Simulation summary

| Compound | Symmetry | Functional | Elastic constant C33 [GPa] | Elastic constant C44 [GPa] | Elastic constant C66 [GPa] | measured |
|---|---|---|---|---|---|---|
| neodymium hexaboride | Pm-3m | HSE06 | 490 | 70.2 | 70.2 | C44 59 GPa (single crystal, 200 K, ultrasonic) |
| rock-salt HfC | Fm-3m | PBE+D3 | 533 | 175 | 175 | C44 180 GPa (B1 NaCl, 298 K) |
| lanthanum zirconate pyrochlore | - | vdW-DF3-opt2 | 273 | 90.3 | 90.3 | - |
| CrPdO2 | R-3m | r²SCANh | 576 | 49.6 | 83.2 | - |
| tungsten | - | OFR2 | 552 | 151 | 151 | C44 151.4 GPa (single crystal) |
| B1 rubidium chloride | - | HSE06+D3 | 46.6 | 4.4 | 4.4 | C44 4.78 GPa (300 K) |
| copper indium telluride | I-42d | r2SCAN | 66.9 | 29.9 | 30.3 | - |
| VNaSi2O6 | C2/c | HSE06+D3 | 295 | 70.4 | 102 | - |
| magnesite (magnesium carbonate) | R-3c | LAK | 169 | 60.6 | 99.2 | C33 156 GPa (magnesite), C44 54.8 GPa (ultrasonic), C66 93 GPa (Brillouin scattering) |
| IrAs3 | Im-3 | B3LYP | 261 | 89.0 | 89.0 | - |
| AlB2-type zirconium diboride | - | r²SCAN+rVV10 | 446 | 260 | 264 | C33 436 GPa (single crystal, 300 K, rectangular parallelepiped resonance), C44 247.5 GPa (single crystal, 300 K), C66 255.4 GPa (single crystal, 300 K, rectangular parallelepiped resonance) |
| B2 nickel monoaluminide | - | r2SCAN | 234 | 134 | 134 | C44 113 GPa (β2 (CsCl type), single crystal, 298 K) |
| cesium thiocyanate | Pnma | vdW-DF2 | 29.1 | 2.5 | 3.6 | - |
| rhombohedral bismuth selenide | - | revTPSS | 14.6 | 10.7 | 25.2 | - |
| hexagonal close-packed osmium | - | r²SCANh | 934 | 293 | 288 | C33 819.9 GPa (single crystal, 300 K), C44 270 GPa (single crystal), C66 268 GPa (single crystal) |
| holmium manganite | P63cm | rVV10 | 316 | 90.9 | 55.6 | - |
| corundum-type V2O3 | R-3c | vdW-DF3-opt2 | 412 | 158 | 100 | C33 336 GPa (high-temperature metallic phase, 273 K), C44 80 GPa (trigonal, single crystal, 293 K, ultrasonic) |
| YbTe | Fm-3m | AM05 | 116 | 19.9 | 19.9 | - |
| layered lithium cobalt oxide | R-3m | r²SCANh | 252 | 70.5 | 156 | - |
| reedmergnerite (NaSi3BO8) | - | vdW-DF-cx | 110 | 54.7 | 35.3 | - |
| rock-salt cesium hydride | Fm-3m | vdW-DF-cx | 26.6 | 5.2 | 5.2 | - |
| InZr2C MAX phase | P63/mmc | rev-vdW-DF2 | 223 | 75.6 | 95.8 | - |
| cubic rubidium calcium fluoride | - | HSE06+D3 | 123 | 21.1 | 21.1 | - |
| hcp technetium | P63/mmc | revPBE+D3 | 606 | 146 | 146 | - |
| C54 titanium disilicide | Fddd | revPBE+D3 | 476 | 78.5 | 139 | - |
| 2H-MoSe2 | P63/mmc | rev-vdW-DF2 | 48.6 | 16.4 | 67.4 | C33 54.9 GPa (femtosecond pump-probe), C44 18.8 GPa (single crystal, micro-Brillouin light scattering), C66 71 GPa (single crystal, micro-Brillouin light scattering) |
| cyanospinel potassium tetracyanomercurate | - | revTPSS | 19.5 | 3.0 | 3.0 | - |
| B2 MgY | - | B3LYP | 57.6 | 39.9 | 39.9 | C44 39 GPa |
| matlockite-type strontium fluorochloride | P4/nmm | vdW-DF-cx | 77.8 | 29.2 | 32.4 | C33 76.8 GPa (ultrasonic and Brillouin scattering), C44 28.7 GPa (ultrasonic and Brillouin scattering), C66 31.5 GPa (ultrasonic and Brillouin scattering) |
| beryllium carbide | Fm-3m | OFR2 | 562 | 193 | 193 | - |
| rock-salt strontium telluride | - | r²SCAN+D4 | 86.2 | 16.4 | 16.4 | - |
| kieserite-type FeSO4·H2O | - | vdW-DF2 | 63.0 | 21.7 | 28.8 | - |